Calculated properties

Formula; Symmetry; System; Functional; Remark; Result; experiment
GaBiCl6; R-3; -; DFT-r2SCAN; -; compression modulus 30 GPa; -
AuAgPd2W2; Imma; -; PET-OMat-S (machine-learned potential); -; volume per atom 16.3 Å3/atom; -
ordered Sn0.25Si0.25Ge0.5; Amm2; -; PET-OMat-S (machine-learned potential); -; ΔE_f 0.07 eV atom⁻¹; -
HfPdAg; I4mm; -; rSCAN; -; ΔE_f -0.50 eV atom⁻¹; -
Na2BaGeSSe3; P1; -; DFT-HSE06; -; ΔE vs. Cm order -0.007 meV per atom; -
NbHfSr2Se6; P4/mmm; -; MACE-MPA-0 (machine-learned potential); -; ΔE_f -1.24 eV atom⁻¹; -
Al2Co3B2; Cmmm; -; DFT-PBEsol; -; volume per atom 9.6 Å3/atom; -
AlB2-type zirconium boride; -; +1% axial strain in the [0001] direction; SevenNet-l3i5 (machine-learned potential); -; volume per atom 10.4 Å3/atom; unstrained ZrB2 (P6/mmm): volume = 10.18 Å³/atom (diffraction)
Al6OsReU4; P-3m1; +1.5% axial strain in the [0001] direction; DFT (LDA); -; magnetization M 0.55 μB per atom; -
Ru5W2; R-3m; -; DFT-PBEsol; -; volume per atom 14.1 Å3/atom; -
Ru8Si; I4/mmm; -; DFT-r2SCAN; -; "near-Fermi-level density of states (DOS, window half-width ≈ 0.2 eV) 0.885 states/eV per atom; G_H 144.9 GPa; Young's modulus E in the Hill approximation 375.1 GPa; single-crystal elastic constant C11 488.1 GPa; single-crystal elastic constant C12 217.1 GPa; single-crystal elastic constant C13 208.4 GPa"; -
β-mercury(II) sulfide; F-43m; -; DFT (LDA); -; ΔE_f -0.26 eV atom⁻¹; formation enthalpy = -54 kJ/mol (black, cubic, 298 K)
Ru5Ir; Cmmm; -; DFT-r2SCAN; -; near-Fermi-level density of states (DOS, window half-width ≈ 0.2 eV) 0.968 states/eV per atom; -
Hf4CO; Imma; -; DFT (LDA); -; near-Fermi-level density of states (DOS, window half-width ≈ 0.4 eV) 0.604 states/eV per atom; -
LaPtGa2; Cmcm; -; BEEF-vdW; -; volume per atom 21.9 Å3/atom; -
PTe; Cmcm; -; rev-vdW-DF2; doubtful: two programs disagree under rev-vdW-DF2; ΔE_f 0.36 eV atom⁻¹; -
Co6PtIrSi4; Pm; -0.5% isotropic strain within the (001) plane; DFT-PBEsol; -; "lattice parameter a 5.104 Å; cell parameter along the b axis 3.713 Å; c 7.112 Å; crystal density 10.51 g/cm3; average distance from each atom to its closest neighbor 2.293 Å; shortest Ir–neighbor distance in the first coordination shell 2.382 Å"; -
WTa2Co; R-3m; -; DFT-r2SCAN; -; volume per atom 15.9 Å3/atom; -
Ni7GaAs2; I4/mmm; -; DFT-r2SCAN; -; calculated energy gap 0.00 eV; -
C8H26Al2N4; P-1; -; r²SCAN+D4; doubtful: the cell isn't fully relaxed; electron band mass 1.13 mₑ; -
Nb6PbS16; Amm2; -; DFT-HSE06; -; near-Fermi-level density of states (DOS, window half-width ≈ 0.4 eV) 0.178 states/eV per atom; -
μ-Co6Ta7; -; +3% strain along [0001], no Poisson relaxation; EAM (force field); -; "E_strain 9.637 meV per atom; applied uniaxial stress (σ > 0 for tension) 6.797 GPa"; -
Ag3AsO4; P-43n; at 4 GPa; DFT-r2SCAN; -; calculated energy gap 0.00 eV; Ag3AsO4 (P-43n) at ambient pressure: band gap = 1.6 eV (powder)
Al4GeSb2Se; I-42m; -; DFT (LDA); -; directionally averaged hole effective mass (harmonic mean) 0.201 mₑ; -